Computed values

Compound & Space group & Case & Method & Remark & Result & observed \\
\hline
Ag-Cd-In compound Ag3Cd2In & P2/c & - & r2SCAN, from the Fermi surface & - & mean plasma frequency 7.60 eV & - \\
Pb2HfTiO6 (lead hafnium titanium oxide) & Pc & - & Meep, on r2SCAN with the gap of HSE06 & - & metalens zone efficiency at 532 nm 56 % & - \\
Zr3S4 (zirconium sulfide) & Cmmm & - & DFT (r2SCAN) & - & average interband ε2 from 800 to 2500 nm 20.4; average C_abs/V of a small sphere in water (λ = 700–1350 nm) 5.3 μm² per μm³; average C_abs/V of a small sphere in water (λ = 400–700 nm) 40.3 μm² per μm³ & - \\
NpNbO5 & C2/m & - & DFT (r2SCAN) & - & density 6.10 g/cc; E_coh 6.63 eV atom⁻¹ & - \\
Cu2Ti2SnO8 (copper titanium tin oxide) & C2/m & - & HSE06, on the structure from r2SCAN+U, of the electrons alone, at long wavelengths & - & optical anisotropy Δn 0.316; refractive index (RI) 2.136 & - \\
Ta2Al2HgCu3O12 & Pn-3 & temperature: 300 & Boltzmann equation in PET-OMat, on a structure that the potential relaxed and DFT didn't & - & average lattice thermal conductivity at room temperature from the Boltzmann transport equation with a machine-learned potential 4.37 W/(m K); MLIP-BTE lattice thermal conductivity κL in the best-conducting direction at room temperature 4.37 W/(m K); lattice thermal conductivity along the least conductive direction at room temperature (BTE, machine-learned potential) 4.37 W/(m K); ratio of largest to smallest principal lattice thermal conductivity at room temperature from the phonon Boltzmann equation with a machine-learnt potential 1.00; κL,avg (300 K, isotopically pure, BTE, MLIP) 4.39 W/(m K); mean ratio of phonon linewidth to phonon frequency at room temperature from the Boltzmann equation with MLIP force constants 1.74 % & - \\
LiBiF4 (lithium bismuth fluoride) & I4_1/a & - & DFT (r2SCAN) & - & magnetic moment per atom 0.00 Bohr magnetons per atom & - \\
RuLa3N4S & Pnma & - & DFT (r2SCAN) & - & density 6.47 g/cc; ΔE vs. competing phases 124 meV/atom; E_coh 5.72 eV atom⁻¹ & - \\
CaLi3SbO5 & P-1 & (11-1) slab & DFT (r2SCAN) & - & surface energy σ 0.68 J m-2 & - \\
ZnSb2O4 & P2_1/c & - & r2SCAN+rVV10 & - & E_form -1.47 eV atom⁻¹ & - \\
CoAlB2O6 & R-3 & temperature: 300 & Boltzmann equation in r2SCAN+U+rVV10 & - & average κL at room temperature (r2SCAN+U+vdW) 51.2 W/(m K); lattice thermal conductivity along the least conductive direction at room temperature (BTE, r2SCAN+U) 43.88 W/(m K); κL,max/κL,min at room temperature from the r²SCAN+U phonon BTE 1.25; mean relative phonon linewidth at room temperature (BTE, r2SCAN+U) 0.40 %; proportion of κ_lat due to intermode phonon tunnelling at room temperature (Boltzmann transport, r²SCAN+U) 1.00 % & - \\
K4O2F2 & C2/m & - & r2SCAN+rVV10 & - & incompressibility 36 GPa & - \\
Rb2PdP2 (rubidium palladium phosphide) & Cmcm & (010) slab & r2SCAN+rVV10 & - & surface energy σ 0.34 J m-2 & - \\
CaMgMn2O4 & Pmmn & - & DFT (r2SCAN) & - & calculated E_gap 1.40 eV & - \\
Hg2TeF5 & P4_12_12 & - & r2SCAN+rVV10 & - & magnetic moment per atom 0.00 Bohr magnetons per atom & - \\
NaZn2HP2O8 & P-1 & - & r2SCAN+rVV10 & - & atomic volume 12.5 Å³ per atom & volume = 12.90 Å³/atom (297 K, diffraction) \\
Zn2InPS2 & P3m1 & - & r2SCAN+rVV10 & - & density 4.37 g/cc; ΔE vs. competing phases 63 meV/atom; E_coh 3.32 eV atom⁻¹ & - \\
CsSbO3 & C2/m & - & PBE0 & - & E_form -1.52 eV atom⁻¹ & - \\
Sr-Ca-Sn compound SrCaSn & F-43m & - & DFT (r2SCAN) & - & magnetic moment per atom 0.00 Bohr magnetons per atom & - \\
ReO3F & P2/c & - & hybrid DFT (HSE06) & - & calculated E_gap 4.53 eV & - \\
Tb4YN3 (terbium yttrium nitride) & R-3m & - & DFT (r2SCAN) & 4f moments left out & largest local moment 0.12 μB; saturation magnetisation μ_0M_s 0.02 T; abs(P(EF)) 21 %; E(lowest non-FM order) − E(FM) 10 meV per magnetic atom & - \\
GaRbSi7P2 & Pm & - & hybrid DFT (HSE06) & - & E_form -0.18 eV atom⁻¹ & - \\
Mg3HgTe4 (magnesium mercury telluride) & P-43m & - & HSEsol & - & static εr 9.3 & - \\
Li2BiAuO4 (lithium bismuth gold oxide) & I4/mcm & - & hybrid DFT (HSE06) & - & E_form -0.89 eV atom⁻¹ & - \\
antiperovskite PdFe3N & - & (110) slab & DFT (r2SCAN) & - & surface energy σ 2.07 J m-2 & - \\
AgCuAl2S4 (silver copper aluminum sulfide) & I-42m & - & DFT (r2SCAN) & - & κph,a (300 K, r2SCAN BTE) 4.16 W/(m K); lattice thermal conductivity along the b axis at room temperature (BTE, r2SCAN) 4.16 W/(m K); c-axis κ_lat at room temperature from first-principles Boltzmann transport (r²SCAN) 1.99 W/(m K); κ-weighted median phonon MFP (r2SCAN, BTE, 300 K) 18.4 nm; Tr(κL)/3 of the isotopically pure material at room temperature (BTE, r2SCAN functional) 3.45 W/(m K); four-phonon scattering fraction for heat-carrying modes at room temperature from the Boltzmann transport equation with r2SCAN 18.9 % & - \\
Al2GaAgSb2Te2 & P-4m2 & - & r2SCAN+rVV10 & - & density 5.13 g/cc; ΔE vs. competing phases 18 meV/atom; E_coh 3.33 eV atom⁻¹ & - \\
WTe7O24 & R-3 & - & hybrid DFT (HSE06) & - & phonon thermal conductivity in the direction of highest conductivity at room temperature from HSE06 Boltzmann transport calculations 40.23 W/(m K) & - \\
Be3AlTi4N7 & P3m1 & - & DFT (r2SCAN) & - & G 175 GPa; E 427 GPa & - \\
WBO3 & R-3c & - & r2SCAN+U & - & G 73 GPa; E 195 GPa & - \\
Au-Hg compound Au2Hg3 & P4_132 & - & DFT (r2SCAN) & - & magnetic moment per atom 0.00 Bohr magnetons per atom & - \\
GeSe & C2/m & - & hybrid DFT (HSE06) & - & calculated E_gap 0.88 eV & GeSe (Pnma): band gap = 1.08 eV (indirect) \\